Calculated properties

| Compound | Symmetry | Case | lab value | Theory | Remark | Result |
|---|---|---|---|---|---|---|
| AlBi2FeO6 | R3 | - | - | PBE | - | enthalpy of formation -1.5 eV per atom |
| RbCl | Pm-3m | +1% biaxial strain in the (110) plane | - | PBEsol | doubtful | hole eff. mass (directional harmonic avg.) 1.415 m_0 |
| carbon | - | 2D sheet, +1% uniaxial strain in its plane, at right angles to a shortest lattice vector | - | HSE06 | doubtful | workfunction 4.3 eV |
| bismuth bromide | P-3 | - | BiBr3 (C2/m): volume 36.37 Å³/atom (diffraction) | PET-OMat-S+D3(BJ) (machine-learned potential) | - | volume per atom 38 A^3/atom |
| SnSi4C5 | P3m1 | +1.5% biaxial strain in the (0001) plane | - | PBEsol | - | volume per atom 12 A^3/atom |
| Zn3In2S6 | P3m1 | +1.5% uniaxial strain along [1-100] | unstrained Zn3In2S6 (P3m1): band gap 2.8 eV (optical absorption) | r2SCAN+D3(BJ) | - | calculated Eg^dir 0.347 eV |
| calcium hexaboride | Pm-3m | +2.4% biaxial strain in the (110) plane | - | PET-OMat-S+D3(BJ) (machine-learned potential) | - | strain energy 9.557 meV per atom; ⟨σ∥⟩ (tension positive) 6.171 GPa |
| antiperovskite Sc3BIn | - | - | - | PBEsol | - | enthalpy of formation -0.4 eV per atom |
| ordered WS1.75Se0.25 | Pm | +0.5% uniaxial strain along [010] | - | PBE+D3(BJ) | - | volume per atom 18 A^3/atom |
| bcc ruthenium | - | - | - | PBE | - | electronic density of states near the Fermi level (within about 0.2 eV) 2.046 states/eV per atom |
| Si2GeC | P63mc | +4.5% biaxial strain in the (0001) plane, other dimensions held | - | r2SCAN+SOC | doubtful: it includes the strain energy of another functional's geometry | strain energy 59.65 meV per atom |
| NbMoSe2Te2 | P-6m2 | +2% biaxial strain in the (0001) plane, other dimensions held | - | optB88-vdW | - | calculated band gap 0.0 eV |